{"compound": "CoFe", "space_group": "R-3m", "system": "(10-10) surface, 5.7 Å film", "method": "DFT (PBE)", "net spin moment [μB per atom]": 2.18}
{"compound": "trigonal PtPBr", "space_group": "P3m1, trigonal", "system": "neutral P vacancy defect, 27-atom supercell, elemental reference states", "method": "r2SCAN+D3(BJ)", "E_form [eV]": 2.36}
{"compound": "rhombohedral NiPt", "space_group": "R3̄m, rhombohedral", "system": "(101̄0) slab, thickness t = 5.4 Å", "method": "DFT-LDA", "mean distance to the closest neighbouring atom [Å]": 2.473, "vertical distance between the film's topmost and bottommost nuclei [Å]": 4.539, "shortest interatomic distance d_min [Å]": 2.403}
{"compound": "SnGeSTe", "space_group": "R3m", "system": "(11-20) surface, 6.2 Å film", "method": "DFT (PBEsol)", "mean distance to the closest neighbouring atom [Å]": 2.565, "vertical distance between the film's topmost and bottommost nuclei [Å]": 4.253, "shortest interatomic distance d_min [Å]": 2.444}
{"compound": "CoCu", "space_group": "P2/m", "method": "MEAM (force field)", "average volume per atom [Å³ per atom]": 11.6}
{"compound": "CsGeBr2Cl", "space_group": "Cm", "method": "SCAN", "computed electronic band gap [eV]": 1.55}
{"compound": "Heusler TiRu₂Al", "space_group": "Fm3̄m, cubic", "system": "(110) slab, thickness t = 6.4 Å", "method": "r2SCAN meta-GGA", "E_vac − E_F [eV]": 4.62}
{"compound": "orthorhombic Nb₂CN", "space_group": "Imm2, orthorhombic", "system": "(100) slab, thickness t = 6.0 Å", "method": "r2SCAN meta-GGA", "density of states N(E) averaged over approximately E_F ± 0.2 eV [states/eV per atom]": 0.605}
{"compound": "tetragonal LaCuOSe", "space_group": "P4/nmm, tetragonal", "system": "(100) slab, thickness t = 8.0 Å", "experiment": "bulk LaCuOSe (P4/nmm): band gap = 2.8 eV (powder, diffuse reflectance absorption edge)", "method": "DFT (PBEsol)", "computed lowest direct bandgap [eV]": 1.497}
{"compound": "BiSb3Se2Te4", "space_group": "Cm", "system": "sheet, 3 layers", "method": "HSE06 hybrid DFT", "remark": "doubtful", "IP [eV]": 4.88}
{"compound": "cubic BeFeNiSi", "space_group": "F4̄3m, cubic", "method": "DFT-LDA", "remark": "doubtful: it includes the strain energy of another functional's geometry", "ΔE_f [eV/atom]": -0.59}
{"compound": "hexagonal CaHCl", "space_group": "P6₃/mmc, hexagonal", "system": "(112̄0) slab, thickness t = 3.8 Å", "method": "HSE06@PBE", "IP [eV]": 6.39}
{"compound": "rhombohedral ordered Ga₀.₅Al₀.₅N", "space_group": "R3m, rhombohedral", "system": "(112̄0) slab, thickness t = 7.9 Å", "method": "DFT-LDA", "IP [eV]": 5.84}
{"compound": "trigonal In₃P₂As", "space_group": "P3m1, trigonal", "system": "(112̄0) slab, thickness t = 6.3 Å", "method": "HSE06 hybrid DFT", "IP [eV]": 5.48}
{"compound": "high-temperature tetragonal NbPO₅", "system": "neutral interstitial O, 28-atom supercell, elemental reference states", "method": "DFT (PBEsol)", "E_form [eV]": 1.60}
{"compound": "Sc2GaN3", "space_group": "P-3m1", "system": "neutral N vacancy (next to 3 Ga and 3 Sc), under -0.5% of biaxial strain in the (0001) plane ({111} on the underlying cubic axes), 24-atom cell", "method": "DFT (PBEsol)", "average outward relaxation of the first-neighbor shell around the defect [Å]": 0.043, "greatest distance moved by any host atom [Å]": 0.051}
{"compound": "GeSiO4", "space_group": "P-421m", "method": "DFT-LDA", "remark": "doubtful: it includes the strain energy of another functional's geometry", "ΔE_f [eV/atom]": -2.61}
{"compound": "rhombohedral PbSnS₂", "space_group": "R3̄m, rhombohedral", "system": "(101̄0) slab, thickness t = 7.3 Å", "experiment": "bulk PbSnS2 (Pnma): optical gap = 1.05 eV", "method": "HSE06 hybrid DFT", "computed electronic band gap [eV]": 1.32}
{"compound": "Sn3N4", "space_group": "P31c", "system": "neutral Sn vacancy (site 2 of 2), 28-atom cell, N-rich", "method": "r2SCAN meta-GGA", "remark": "doubtful: it includes the strain energy of another functional's geometry", "E_form [eV]": 8.93}
{"compound": "rhombohedral Be₃Ti", "space_group": "R3̄m, rhombohedral", "system": "Ti-site vanadium (20-fold site), dopant: V, 11.1%", "method": "DFT (PBEsol)", "length of lattice vector a [Å]": 4.431, "cell parameter along the c axis [Å]": 21.00, "⟨d⟩ from the doped site to its 20 NNs [Å]": 2.717, "volume change per atom [%]": -1.058}
{"compound": "orthorhombic PdNi₃", "space_group": "Pmmm, orthorhombic", "system": "(110) slab, thickness t = 8.3 Å", "method": "DFT (PBEsol)", "E_vac − E_F [eV]": 5.20}
{"compound": "monoclinic Cu₄BiAs₃S₄", "space_group": "Pm, monoclinic", "method": "r2SCAN meta-GGA", "density of states N(E) averaged over approximately E_F ± 0.4 eV [states/eV per atom]": 0.096}
{"compound": "tetragonal ordered Rb₀.₂₅K₀.₇₅Bi₂", "space_group": "P4̄m2, tetragonal", "method": "PET-MAD-S 1.6 (machine-learned potential)", "ΔE_f [eV/atom]": -0.36}
{"compound": "tetragonal TiNbRu₂", "space_group": "P4/mmm, tetragonal", "method": "DFT (PBE)", "remark": "doubtful: it includes the strain energy of another functional's geometry", "ΔE_f [eV/atom]": -0.47}
{"compound": "monoclinic InGaAl₂P₂N₂", "space_group": "Pm, monoclinic", "method": "DFT (PBEsol)", "computed electronic band gap [eV]": 0.00}
{"compound": "Na3LiSb2Nb2O12", "space_group": "R3", "method": "DFT (PBE)", "volumetric mass density [g/cm3]": 4.909, "mean distance to the closest neighbouring atom [Å]": 2.053, "length of lattice vector a [Å]": 5.466, "cell parameter along the c axis [Å]": 27.34, "average distance d_avg from Li to the 3 nearest atoms [Å]": 2.221, "average distance d_avg from Na to the 3 nearest atoms [Å]": 2.335}
{"compound": "HfZrGe2O8", "space_group": "I-4", "system": "neutral O vacancy (site 1 of 2), 24-atom cell", "method": "HSE06@PBE", "computed largest eigenvalue gap in the neighborhood of the Fermi level [eV]": 3.920, "computed E_LUMO − E_HOMO [eV]": 3.920}
{"compound": "ordered Ta₀.₅Nb₀.₅Tc", "system": "(110) thin film, thickness of about 9 Å, with substitution of the outermost Ta by Hf", "method": "DFT (PBE)", "E_vac − E_F [eV]": 4.45}
{"compound": "ThS", "space_group": "Fm-3m", "system": "(110) surface, 8.0 Å film", "method": "DFT-LDA", "specific surface energy [J/m^2]": 1.61}
{"compound": "cubic ordered Ga₀.₇₅Al₀.₂₅N", "space_group": "P4̄3m, cubic", "system": "Ga-site Sn, dopant: Sn, 16.7%", "experiment": "Ga0.75Al0.25N (alloy, P63mc): band gap = 3.95 eV (film, 106 nm, 300 K, spectroscopic ellipsometry)", "method": "DFT-LDA", "computed largest eigenvalue gap in the neighborhood of the Fermi level [eV]": 1.637, "computed E_LUMO − E_HOMO [eV]": 0.000}
{"compound": "PdAu3", "space_group": "C2/m", "system": "(100) surface, 9.4 Å film", "method": "DFT (PBE)", "mean distance to the closest neighbouring atom [Å]": 2.859, "vertical distance between the film's topmost and bottommost nuclei [Å]": 7.130, "shortest interatomic distance d_min [Å]": 2.829}
{"compound": "InGa4AlP6", "space_group": "P1", "system": "neutral In interstitial, 24-atom cell, from the pure elements", "method": "PW91", "remark": "doubtful: it includes the strain energy of another functional's geometry", "E_form [eV]": 3.70}